- AgPtNiZn (space group I-4m2), on the lattice of MgPtNiZn: HSE12 calculated energy gap 0.0 eV
- hexagonal Li2AuCuTe2 (space group P-6m2): HSE06 calculated energy gap 0.0 eV
- ScZrRuIr (space group F-43m): r2SCAN calculated energy gap 0.0 eV
- monoclinic BaGeAs2O8 (space group C2/m): M06-2X calculated energy gap 8.6 eV
- pyrite-type zinc diselenide: DSH calculated energy gap 1.8 eV
- cubic MgZrPdGa (space group F-43m): HSE06 calculated energy gap 0.0 eV
- monoclinic CdSbO2I (space group P21/m): PBEsol calculated energy gap 1.5 eV
- rhombohedral RbSbTe2 (space group R3m), in the KSbTe2 lattice: HSE06 calculated energy gap 1.1 eV
- RuSi4P4 (space group P1): rSCAN calculated energy gap 1.7 eV [expt.: optical gap = 1.9 eV (at an unstated temperature, by diffuse reflectance)]
- GeBi2S4 (space group R-3m): HSE06 calculated energy gap 1.2 eV
- Cd3HgS4 (space group R3m): r2SCAN0 calculated energy gap 2.3 eV
- orthorhombic CsSnCl3 (cesium tin trichloride) (space group Pnma): HSE06 calculated energy gap 3.9 eV [expt.: CsSnCl3 (phase not stated): optical gap = 2.88 eV (optical transmission)]
- γ-H4NBr (space group P4/nmm): mTASK calculated energy gap 8.3 eV
- tetragonal Ta4Nb3Ti (space group P4/mmm): HSE06 calculated energy gap 0.0 eV
- sulvanite copper niobium sulfide: HSE06 calculated energy gap 2.7 eV
- Ba2BiTaO6 (space group C2/m): PBEsol calculated energy gap 2.3 eV [expt.: Ba2BiTaO6 (R-3): band gap = 3.2 eV (film, 40 nm, optical absorption)]
- cubic LuNbO4 (lutetium niobate) (space group F-43m): WC calculated energy gap 4.7 eV
- tetragonal MgPt6Ga (space group P4/mmm): PBEsol calculated energy gap 0.0 eV
- orthorhombic Nb2B3 (space group Imm2): HSE06 calculated energy gap 0.0 eV
- orthorhombic Ba5P4 (space group Cmce): PBEsol calculated energy gap 0.8 eV
- orthorhombic BaCaBi2O4I2 (space group Amm2), biaxial ε∥ = +3%, (001) plane: PBEsol calculated energy gap 2.7 eV
- trigonal HfMoInN (space group P-3m1): HSE06 calculated energy gap 0.0 eV
- cubic CsRbAuBr (space group F-43m), in the CsRbAuI lattice: HSE06 calculated energy gap 3.7 eV
- LT-TiPtGe, biaxial ε∥ = +1.5%, (110) plane: WC calculated energy gap 0.7 eV